Calculations on CdPbTe2 in P3m1, No. 156 with r²SCAN+rVV10 (remark: doubtful: it includes the strain energy of another functional's geometry) yield an enthalpy of formation of -0.3 eV/atom. With GGA-PBEsol, we obtain for HfMoO5 in C2/m (-0.8% uniaxial strain along [100]) a softest optical mode frequency at q = 0 (negative if unstable) of 46.17 cm^-1. With GGA-PBEsol, we obtain for HgZnSe2 in P3m1 (+2% uniaxial strain along [0001]) an atomic volume of 26 Å^3/atom. Calculations on Ge5S2Se3 in Immm, No. 71 (pressure: 2 GPa) with MACE-MPA-0 (machine-learned potential) yield an atomic volume of 21 Å^3/atom. With r²SCAN+rVV10, we obtain for W2SSeTe2 in P3m1, No. 156 a cell parameter a of 3.385 angstrom, a unit-cell parameter c of 13.47 angstrom, a crystallographic density Dx of 9.118 g cm⁻³, an average nearest-neighbour interatomic distance of 2.566 angstrom, a shortest W–neighbor distance in the first coordination shell of 2.441 angstrom and a longest W bond length in the first coordination shell of 2.718 angstrom. With GGA-PBEsol, we obtain for Fe3Co in Cmmm (+1.6% uniaxial strain along [100], other dimensions held) an average nearest-neighbour interatomic distance of 2.426 angstrom, a shortest Fe–neighbor distance in the first coordination shell of 2.424 angstrom and a longest Fe bond length in the first coordination shell of 2.448 angstrom. With LAK, we obtain for B-Ta2O5 in C2/c (remark: doubtful: it includes the strain energy of another functional's geometry) a ΔE relative to Cm of -80.63 meV atom⁻¹. Calculations on Zn5CdO6 in Cm, No. 8 ((100) in-plane biaxial strain of +2.4%) with GGA-PBE yield a calculated direct gap Eg,dir of 0.369 eV. With GGA-PBE, we obtain for TiNbSr2O6 in P4/mmm, No. 123 (pressure: 2 GPa) an electronic DOS in a window of about ±0.2 eV centered on the Fermi energy of 0.188 states/eV per atom. Calculations on PbFCl-type ZrOS ((001) in-plane biaxial strain of -1.5%) with GGA-PBE (remark: without LO-TO splitting) yield an ω_max(Γ) of 571 cm^-1. Calculations on Al6PAs2Sb3 in Pm, No. 6 with PET-MAD-S 1.6 (machine-learned potential) yield an enthalpy of formation of -0.4 eV/atom. With SevenNet-l3i5 (machine-learned potential), we obtain for MgZnTe2 in R3m (remark: without LO-TO splitting) an ω_max(Γ) of 242 cm^-1. With MACE-MPA-0+D3(BJ) (machine-learned potential), we obtain for a sheet of Si3C5 (-1.6% biaxial strain in its plane) a strain energy of 7.242 meV atom⁻¹ and a mean in-plane stress (σxx + σyy)/2 (negative in compression) of -3.999 N/m. With GGA-PBEsol, we obtain for baddeleyite-type TiO2 in P2_1/c, No. 14 (remark: doubtful) a reciprocal of the direction-averaged inverse hole effective mass of 2.500 m_e. Measurements on TiO2 (anatase, I41/amd) find a hole mass of 0.8 m_e (298 K). Calculations on rock-salt NaF in Fm-3m, No. 225 with RPBE yield an enthalpy of formation of -2.6 eV/atom. In the lab, it shows a formation enthalpy of -575.4 kJ/mol (298 K, NIST-JANAF thermochemical tables). With PBE+D3(BJ), we obtain for SiO2 in Pna2_1, No. 33 (uniaxial strain ∥ [001]: +2.4%) an atomic volume of 15 Å^3/atom. In the lab, unstrained SiO2 (P3221) shows a volume of 12.57 Å³/atom (diffraction). Calculations on SnTl2Te3 in C2/m, No. 12 ((001) in-plane biaxial strain of -1.2%) with DFT-LDA yield a strain energy of 1.502 meV atom⁻¹ and a half-trace of the in-plane stress tensor (compression negative) of -0.588 GPa. Calculations on O3-VNaS2 in R-3m, No. 166 with DFT-LDA yield a calculated energy gap of 0.0 eV. With GGA-PBE, we obtain for orthorhombic ScLaO3 a crystallographic density Dx of 5.672 g cm⁻³, an average nearest-neighbour interatomic distance of 2.172 angstrom, a cell parameter a of 5.843 angstrom, a lattice parameter b of 8.151 angstrom, a unit-cell parameter c of 5.700 angstrom and a ⟨d⟩ from the Sc site to its 6 NNs of 2.126 angstrom. In experiments on ScLaO3 (Pnma), the density is 5.786 g/cm³ (perovskite, from unit-cell volume) and a = 5.791, b = 8.095, c = 5.68 Å (diffraction, on the paper's own axes). With vdW-DF2, we obtain for RuWO4 in P-6m2, No. 187 (remark: doubtful: it includes the strain energy of another functional's geometry) an enthalpy of formation of -1.4 eV/atom. With optB88-vdW, we obtain for VWHfC3 in P-3m1, No. 164 (pressure: 15 GPa) a calculated energy gap of 0.0 eV. Calculations on ZnPbS2 in P3m1, No. 156 with rev-vdW-DF2 yield an enthalpy of formation of -0.6 eV/atom. With r²SCAN, we obtain for Na2KBN2 in I4/mmm, No. 139 (with the lattice vectors of KAg2BN2) a calculated direct gap Eg,dir of 2.867 eV. Calculations on Ag5V2O6 in P-31m, No. 162 with PBE+U yield a net spin moment of 0.1 Bohr magnetons per atom. Calculations on NbScY2O7 in Cm, No. 8 ((010) in-plane biaxial strain of +1.2%) with DFT-LDA yield a calculated direct gap Eg,dir of 4.147 eV. With MACE-MPA-0 (machine-learned potential), we obtain for ZnB2ZrO6 in R-3 a C44 of 47.11 GPa, a νH of 0.305, a longitudinal acoustic velocity (polycrystalline average) of 7.035 km s⁻¹, a polycrystalline transverse sound velocity of 3.725 km s⁻¹ and an elastic-constant Debye temperature TD of 568.8 K. Calculations on WReMoNbS8 in Pmm2, No. 25 ((010) biaxial strain, ε∥ = +2%, ε⊥ = 0) with r²SCAN+D3(BJ) yield an average nearest-neighbour interatomic distance of 2.415 angstrom, a shortest W–neighbor distance in the first coordination shell of 2.426 angstrom and a longest W bond length in the first coordination shell of 2.427 angstrom. With rev-vdW-DF2, we obtain for AgInClBr in Amm2 (-1.5% uniaxial strain along [100]) a cell parameter a of 3.886 angstrom, a lattice parameter b of 4.104 angstrom, a unit-cell parameter c of 13.93 angstrom, a crystallographic density Dx of 5.053 g cm⁻³, an average nearest-neighbour interatomic distance of 2.783 angstrom and a shortest Ag–neighbor distance in the first coordination shell of 2.613 angstrom. Calculations on HfSi2 in Immm with SevenNet-l3i5 (machine-learned potential) (remark: doubtful: it relaxed to a cell whose proportions differ from the given one's by over 8%) yield an atomic volume of 16 Å^3/atom. In experiments on HfSi2 (Cmcm), the volume is 16.23 Å³/atom (diffraction). Calculations on CdSc2S4 in Fd-3m with GGA-PBEsol yield an average electron effective mass of 0.24 m_e. Calculations on SnHf2SiO8 in Cmm2, No. 35 ((010) in-plane biaxial strain of -0.75%) with GGA-PBE yield a reciprocal of the direction-averaged inverse hole effective mass of 2.031 m_e, a strain energy of 2.309 meV atom⁻¹ and a half-trace of the in-plane stress tensor (compression negative) of -4.030 GPa. Calculations on Ni3Pd3CoMn in P-4m2, No. 115 ((001) in-plane biaxial strain of -1%) with r²SCAN yield a net spin moment of 1.1 Bohr magnetons per atom.